Simulation summary

Calculations on SrFeAlO4 in C2 with r2SCAN yield a largest atomic spin magnetic moment of 3.890 Bohr magnetons.
With PBEsol, we obtain for CuF2 in P4_2/mnm a cell volume per atom of 11 Å³ per atom. As measured, CuF2 (P21/c) has a volume of 11.57 Å³/atom (diffraction).
Calculations on SiP2O7 in P6_3/m with PBE (remark: without LO-TO splitting) yield a top zone-centre optical mode of 1232 cm⁻¹. Experiment gives SiP2O7 (cubic, Pa-3) a highest zone-centre phonon of 1234 cm⁻¹ (polycrystal, Ag mode, Raman spectroscopy).
Calculations on Si5CGe4 in R3m with MS2 yield a D(E) averaged from about 0.2 eV below to about 0.2 eV above EF of 0.039 states/eV per atom.
Calculations on Li5PS4Cl2 in Amm2 with PBEsol yield a theoretical smallest valence-to-conduction band gap at the same k-point of 2.681 eV.
Calculations on Ti2PtPdSi4 in Pm with MACE-MPA-0 (machine-learned potential) (remark: doubtful: it relaxed to a cell whose proportions differ from the given one's by over 8%) yield a formation energy from the elements of -0.5 eV per atom.
With MACE-MPA-0 (machine-learned potential), we obtain for CaNbAsO6 in P312 a VRH shear modulus G of 46.77 GPa, an isotropic Young's modulus in the Voigt–Reuss–Hill (VRH) scheme of 121.8 GPa, an elastic stiffness constant C11 of 227.8 GPa, an elastic stiffness constant C12 of 110.6 GPa, an elastic stiffness constant C13 of 50.35 GPa and an elastic stiffness constant C33 of 119.7 GPa.
Calculations on CrMn2GaN in P4/mmm (ordering with P4/mmm symmetry, 67% of pairs unlike) with SevenNet-l3i5 (machine-learned potential) yield a cell volume per atom of 11 Å³ per atom.
Calculations on hcp Ag in P6_3/mmc ((0001) in-plane biaxial strain of -3.6%, no out-of-plane cell relaxation) with PBE (remark: without LO-TO splitting) yield a top zone-centre optical mode of 177 cm⁻¹.
With PBEsol, we obtain for NbMoN2 in P-3m1 a D(E) averaged from about 0.2 eV below to about 0.2 eV above EF of 0.386 states/eV per atom.
Calculations on BaSnHf2O6 in Pmm2 (+0.8% biaxial strain in the (001) plane) with r2SCAN (remark: doubtful) yield a harmonic average of the effective mass of holes over crystal directions of 2.063 m₀.
With PBE, we obtain for AlVS4 in Cmmm (remark: doubtful) a D(E) averaged from about 0.2 eV below to about 0.2 eV above EF of 0.363 states/eV per atom.
Calculations on Ca3TiCAs2 in P-6m2 (at 4 GPa) with r2SCAN (remark: not the ground state) yield a magnetic moment of 0.2 μB/atom.
Calculations on MoPt2Si3 in Pmc2_1 with LDA (VWN) yield a D(E) averaged from about 0.4 eV below to about 0.4 eV above EF of 0.212 states/eV per atom.
With LDA, we obtain for InGaAlP3 in C222 a harmonic average of the effective mass of holes over crystal directions of 0.232 m₀.
Calculations on Ga3PAs2 in P3m1 with PBE yield a unit-cell parameter a of 4.006 angstrom, a unit cell dimension c of 9.811 angstrom, a crystal density of 4.750 g/cc and a mean nearest-neighbour distance of 2.433 angstrom.
With PBEsol, we obtain for YBaCuRuO5 in P4mm (+1.6% (001) biaxial strain) a cell volume per atom of 13 Å³ per atom.
With PBEsol, we obtain for SnSi2CGe2 in I-4m2 a unit-cell parameter a of 3.687 angstrom, a unit cell dimension c of 16.63 angstrom, a crystal density of 4.879 g/cc and a mean nearest-neighbour distance of 2.241 angstrom.
With LDA, we obtain for PdCuAuIn in F-43m (at 5 GPa) a cell volume per atom of 15 Å³ per atom.
Calculations on ordered Sc0.375In0.25Al0.375N in C2/m ([100]–[010] shear strain: +1.12%) with PBEsol yield a mean nearest-neighbour distance of 2.106 angstrom, a minimum distance from N to its nearest neighbors of 2.021 angstrom and a d_max from N to its first coordination shell of 2.366 angstrom.
With PBEsol, we obtain for a nanosheet of MoTe4Br (in-plane uniaxial ε = +1%, ⊥ shortest lattice translation) (remark: without LO-TO splitting) a top zone-centre optical mode of 287 cm⁻¹.
Calculations on Bi2SbSe3 in P-3m1 with r2SCAN yield a formation energy from the elements of -0.1 eV per atom.
Calculations on a nanosheet of MoTe2 with PBE0@PBE yield a theoretical E_gap of 2.3 eV.
With r2SCAN+D3(BJ), we obtain for SnSiGe2O8 in P2/m (+2.25% shear strain between [001] and [010]) (remark: doubtful: the differences between the cells may be largely numerical noise or rounding) a me* of 0.26 m₀.
With r2SCAN, we obtain for anatase-type SnO2 (-1.2% (001) biaxial strain) a theoretical smallest valence-to-conduction band gap at the same k-point of 2.806 eV. In experiments on SnO2 (P42/mnm), the band gap is 3.6 eV (n-type).
Calculations on YAgMg in P-62m with r2SCAN yield a crystal density of 5.215 g/cc, a mean nearest-neighbour distance of 2.923 angstrom, a unit-cell parameter a of 7.101 angstrom, a unit cell dimension c of 4.836 angstrom and an average Mg-site bond length (9 nearest neighbors) of 3.042 angstrom. As measured, it has a = 7.661, c = 4.138 Å (diffraction).
With PBEsol, we obtain for MnNiB2P2 in Pm (-2.4% (010) biaxial strain) a magnetic moment of 0.3 μB/atom.
With PBE, we obtain for Fe6HgSi4 in R-3m a formation energy from the elements of -0.1 eV per atom.
Calculations on CdIn2S4 in Fd-3m with PBEsol yield a crystal density of 4.892 g/cc, a mean nearest-neighbour distance of 2.550 angstrom, a unit-cell parameter a of 10.85 angstrom and an average Cd-site bond length (4 nearest neighbors) of 2.523 angstrom. In the lab, it shows a density of 4.93 g/cm³ (spinel) and a = 10.797 Å (spinel).
Calculations on Yb in Fm-3m with PET-OMat-S (machine-learned potential) yield a VRH shear modulus G of 17.82 GPa, an isotropic Young's modulus in the Voigt–Reuss–Hill (VRH) scheme of 47.23 GPa, an elastic stiffness constant C11 of 61.71 GPa, an elastic stiffness constant C12 of 36.61 GPa and an elastic stiffness constant C44 of 22.55 GPa. As measured, it has a shear modulus of 9.9 GPa (CRC handbook value), a Young's modulus of 23.9 GPa (fcc, 298 K), a C11 of 18.6 GPa (single crystal), a C12 of 10.4 GPa (single crystal) and a C44 of 17.7 GPa (single crystal).
Calculations on MnCoPd3Cu3 in P-4m2 with PBEsol yield a theoretical E_gap of 0.0 eV.
With MACE-MPA-0 (machine-learned potential), we obtain for ScAgO3 in Pm-3m a VRH shear modulus G of 29.03 GPa, an isotropic Young's modulus in the Voigt–Reuss–Hill (VRH) scheme of 81.45 GPa, an elastic stiffness constant C11 of 244.8 GPa, an elastic stiffness constant C12 of 87.07 GPa, an elastic stiffness constant C44 of 12.59 GPa and a ν_VRH of 0.403.